Simulation summary

Calculations on Ca2NiPdZn (Imm2) with DFT (r2SCAN) (remark: without LO-TO splitting) yield a maximum zone-center phonon frequency (no LO-TO splitting) of 214 1/cm.

Calculations on NbNi3 (Pm-3n) with DFT (PBEsol) (remark: without LO-TO splitting) yield a maximum zone-center phonon frequency (no LO-TO splitting) of 371 1/cm.

Calculations on BeHg7SSe7 (P3m1) with DFT (PBEsol) (remark: without LO-TO splitting) yield a maximum zone-center phonon frequency (no LO-TO splitting) of 504 1/cm.

Calculations on Ru2Cu2Zn3Cd (Fmmm) (-1% biaxial strain in the (001) plane) with SevenNet-0 (machine-learned potential) (remark: doubtful: it relaxed to a cell whose proportions differ from the given one's by over 8%; without LO-TO splitting) yield a maximum zone-center phonon frequency (no LO-TO splitting) of 239 1/cm.

With DFT (PBEsol), we obtain for CdF6In2Mn (Fm-3m) (remark: not the ground state; without LO-TO splitting) a maximum zone-center phonon frequency (no LO-TO splitting) of 442 1/cm.

With DFT (r2SCAN), we obtain for CdMgZnSSe2 (Cc) (-1.5% uniaxial strain along [010]) (remark: without LO-TO splitting) a maximum zone-center phonon frequency (no LO-TO splitting) of 345 1/cm.

Calculations on CdNa2O4Pb (I-42m) with SevenNet-0 (machine-learned potential) (remark: without LO-TO splitting) yield a maximum zone-center phonon frequency (no LO-TO splitting) of 523 1/cm.

When unstrained Se (trigonal, P3121) is measured, the highest zone-centre phonon is 29.5 meV, or 238 cm⁻¹ (A1 mode, Raman). Calculations on trigonal Se (uniaxial strain ∥ [0001]: +3%) with rVV10 (remark: without LO-TO splitting) yield a maximum zone-center phonon frequency (no LO-TO splitting) of 184 1/cm.

Calculations on YSi2 (P6/mmm) with PBEsol+U (remark: without LO-TO splitting) yield a maximum zone-center phonon frequency (no LO-TO splitting) of 418 1/cm.

In the lab, unstrained O2Si (P42/mnm) shows a highest zone-centre phonon of 966.2 cm⁻¹ (Raman). With DFT (PBEsol), we obtain for orthorhombic tridymite (O2Si) (C2221) (uniaxial strain ∥ [100]: -0.8%) (remark: without LO-TO splitting) a maximum zone-center phonon frequency (no LO-TO splitting) of 1233 1/cm.

With PET-OMat-S (machine-learned potential), we obtain for GeINaO6 (P312) (biaxial ε∥ = -3%, (0001) plane) (remark: without LO-TO splitting) a maximum zone-center phonon frequency (no LO-TO splitting) of 696 1/cm.

With DFT (r2SCAN), we obtain for AgAsBa2 (Fm-3m) (remark: without LO-TO splitting) a maximum zone-center phonon frequency (no LO-TO splitting) of 95 1/cm.